Q: What does SCAN give for BeMgSn$_2$As$_4$ [#121]?
A: The formation energy per atom is -0.28 eV atom⁻¹.

Task: estimate the optB88-vdW result for SnGeSi [Imm2].
Answer: formation energy per atom 0.47 eV atom⁻¹

Q: What does HSE06+D3 give for BFCl$_2$ [#63] (pressurized to 1.5 GPa)?
A: The calculated direct gap E$_g$,dir is 6.813 eV.

Q: What does PBEsol+D3 give for KLaS$_2$ (potassium lanthanum sulfide) [#166]?
A: The atomic volume is 28.0 Å3/atom.
In the lab, it shows a volume of 28.79 Å³/atom (300 K, diffraction).

Task: estimate the PET-OMat-S (machine-learned potential) result for Ti$_3$MoRu$_2$ [#123] (lattice parameters set to Zr$_3$MoRu$_2$ values) (remark: without LO-TO splitting).
Answer: highest Γ-point phonon frequency 267 cm-1

Q: What does DFT (r2SCAN) give for La$_2$NiTe [#166] (lattice parameters set to La$_2$PtTe values)?
A: The mean nearest-neighbour distance is 3.072 Å and the mean bond length between the Ni site and its 6 nearest neighbours is 2.977 Å.

Task: estimate the DFT-PBEsol result for BaIrSiO$_6$ [#149] (uniaxially strained by -2% along [11-20]) (remark: doubtful).
Answer: ΔE vs. the undeformed cell 1.840 meV atom⁻¹ and uniaxial normal stress (compression negative) -2.186 GPa

Q: What does optB88-vdW give for WMo2S2Se4 [Cm]?
A: The calculated band gap is 0.95 eV.

Task: estimate the hybrid DFT (HSE06) result for LaAg2GaS4 [I-4] (remark: without LO-TO splitting).
Answer: highest Γ-point phonon frequency 343 cm-1

Q: What does HSEsol give for Ti$_2$Co [#140]?
A: The electronic density of states near the Fermi level (within about 0.4 eV) is 0.704 states/eV per atom.

Task: estimate the rev-vdW-DF2 result for ZrAuAl [#187].
Answer: calculated band gap 0.00 eV

Q: What does SG4 give for Sc2PbSnO6 [R3] (+3% biaxial strain in the (0001) plane)?
A: The calculated direct gap E$_g$,dir is 2.066 eV.

Task: estimate the DFT (LDA) result for In$_2$SiO$_5$ [#63] (remark: doubtful: it includes the strain energy of another functional's geometry).
Answer: formation energy per atom -2.26 eV atom⁻¹

Task: estimate the rev-vdW-DF2 result for Li2RhSb [F-43m] (remark: without LO-TO splitting).
Answer: highest Γ-point phonon frequency 373 cm-1

Task: estimate the DFT (r2SCAN) result for Ta3W2V [P4/mmm].
Answer: ρ$_{calc}$ 16.16 g/cm^3, mean nearest-neighbour distance 2.770 Å, a 3.214 Å, unit-cell parameter c 9.565 Å and mean bond length between the V site and its 8 nearest neighbours 2.760 Å

Q: What does BEEF-vdW give for Ba6CoNi2Ge3 [Cm] (remark: doubtful: it includes the strain energy of another functional's geometry)?
A: The E$_{mix}$ (ref. Ba$_2$NiGe and Ba$_2$CoGe, both R3m) is 0.327 meV atom⁻¹.

Task: estimate the TASK result for HgZn2Se3 [C2].
Answer: calculated band gap 1.65 eV

Q: What does DFT-PBEsol give for Ba$_2$ZnAu [#156]?
A: The electronic density of states near the Fermi level (within about 0.2 eV) is 1.080 states/eV per atom, the polycrystalline shear modulus in the Voigt-Reuss-Hill approximation is 6.36 GPa, the Young's modulus (Voigt–Reuss–Hill average) is 16.80 GPa, the C$_{11}$ is 28.41 GPa, the C$_{12}$ is 12.56 GPa and the C$_{13}$ is 7.48 GPa.

Task: estimate the HISS result for Mg$_2$SnPbPAs$_3$ [#1].
Answer: minimum optical phonon frequency ω$_{min}$ at the Γ point (imaginary modes negative) 65.63 cm-1

Task: estimate the hybrid DFT (HSE06) result for Sr2Se3 [I41md].
Answer: calculated direct gap E$_g$,dir 1.315 eV

Q: What does hybrid DFT (HSE06) give for AlB2N2P [I-4m2] (+3% uniaxial strain along [110])?
A: The calculated band gap is 2.05 eV.

Q: What does TPSS give for Li$_6$NI$_3$ [#164]?
A: The formation energy per atom is -0.92 eV atom⁻¹.

Task: estimate the PET-OMat-S (machine-learned potential) result for C [Fd-3m] (+2.4% uniaxial strain along [111]).
Answer: ΔE vs. the undeformed cell 11.04 meV atom⁻¹ and uniaxial normal stress (compression negative) 25.40 GPa

Q: What does optB88-vdW give for ordered Zn$_{0.5}$Cd$_{0.5}$Br$_2$ [#17]?
A: The calculated band gap is 2.53 eV.